First-principles data

Rb2KRhF6 (space group Fm-3m) by r²SCAN -> density 4.02 g/cm³, energy above competing phases -17 meV/atom, cohesive energy 3.94 eV/atom; vs measured: density 4.01 g/cm³ (elpasolite, powder)
tetragonal SrPd2Sn2 (space group P4/nmm) by r²SCAN -> volume 23.3 Å³/atom
tetragonal V2O3 (space group I4_1/amd) by GGA-PBE -> volume 40.5 Å³/atom; vs measured: V2O3 (R-3c): volume 9.91 Å³/atom (diffraction)
orthorhombic Na4FeO3 (space group Cmc2_1) by r²SCAN -> largest atomic moment 3.19 μB, magnetisation 0.00 T, lead of parallel spins over the best other order -30.4 meV per magnetic atom
monoclinic NaCrSnO4 (space group Pm) by r²SCAN -> calculated band gap 2.53 eV
rhombohedral ordered LiGa0.4Al0.6O2 (space group R3m) by r²SCAN -> net moment 0.00 μB/atom
rhombohedral Ti2Co3AlSn (space group R3m) by GGA-PBE -> net moment 0.00 μB/atom
tetragonal FePt5P (space group P4/mmm) by r²SCAN -> volume 14.9 Å³/atom
tondiite Cu3Mg(OH)6Cl2 by GGA-PBEsol -> width of the frontier d band 1.18 eV, strongest hopping in the frontier d bands 0.159 eV, dimensions in which the strong hoppings join the ions 2, spread of the frontier d orbitals' levels 0.00 eV
tetragonal BeC2O4 (space group I4/mcm) by HSE -> calculated band gap 5.66 eV
cubic Fe7Al (space group Im-3m), transition: Curie by PBE force theorem, Monte Carlo -> Curie temperature by the force theorem 1305 K
trigonal Ca3PdBr4 (space group P-3m1) by optB86b-vdW -> density 3.77 g/cm³, energy above competing phases 91 meV/atom
orthorhombic Cs2MoI6 (space group Amm2) by r²SCAN+rVV10 -> density 4.88 g/cm³, energy above competing phases 24 meV/atom, cohesive energy 2.79 eV/atom
post-perovskite Mn2O3 (space group Cmcm) by r²SCAN+U -> volume 9.5 Å³/atom; vs measured: Mn2O3 (Ia-3): volume 10.48 Å³/atom (diffraction)
monoclinic IrSeBr (space group P2_1/m) by r²SCAN+D4 -> energy of formation -0.34 eV/atom
WMoTe4 (space group Pmma) by r²SCAN+rVV10 -> net moment 0.00 μB/atom
tetragonal TiMn4BeGa2 (space group I4_1/amd) by r²SCAN -> calculated band gap 0.00 eV
orthorhombic LuAlSe3 (space group Pnma) by HSE -> calculated band gap 2.99 eV
monoclinic Sn2OF2 (space group C2/m) by HSE06+D3 -> calculated least direct gap 3.35 eV, density 5.35 g/cm³, energy above competing phases 22 meV/atom; vs measured: density 5.11 g/cm³ (single crystal, measured density)
ZrIr (space group P63/mmc) by GGA-PBE -> net moment 0.00 μB/atom
rhombohedral FeScF6 (space group R-3) by r²SCAN+U -> volume 14.0 Å³/atom
orthorhombic K3BeH5 (space group Pnma) by r²SCAN+rVV10 -> density 1.49 g/cm³, energy above competing phases 11 meV/atom, cohesive energy 2.40 eV/atom
beta-GdH2 by r²SCAN -> volume 12.3 Å³/atom; vs measured: volume 12.43 Å³/atom (diffraction)
tetragonal BaMg2Sb2 (space group I4/mmm) by HSEsol -> net moment 0.00 μB/atom
orthorhombic Rh2Ga (space group Cmmm) by GGA-PBE -> density 10.71 g/cm³, cohesive energy 5.04 eV/atom, states at Fermi level 0.92 per eV per atom
rhombohedral Si2BON3 (space group R32) by diffusion Monte Carlo on cohesion (with LDA's fixed nodes) -> cohesive energy by diffusion Monte Carlo 6.40 eV per atom
Be4OF6 (space group P42/nmc) by DD-r²SCANH -> calculated band gap 13.95 eV
tetragonal GeSi2P4 (space group I-4) by r²SCAN -> net moment 0.00 μB/atom
monoclinic LiAuI4 (space group P2_1/m) by HSE -> calculated least direct gap 1.12 eV
tetragonal LiMn(O2)(PO4) (space group P4_2/m) by r²SCAN+U -> density 3.34 g/cm³, energy above competing phases 109 meV/atom
rhombohedral La3Fe2Ti2O12 (space group R3) by the learned potential PET-OMATPES, at its own relaxed structure and not DFT's -> volume in a learned potential, at its own relaxed structure 12.67 Å³ per atom, formation energy in a learned potential, at its own relaxed structures -2.969 eV per atom, energy above rivals in a learned potential, at its own relaxed structures 51 meV per atom
Li2SrSiO4 (space group P3121) by r²SCAN -> calculated least direct gap 5.57 eV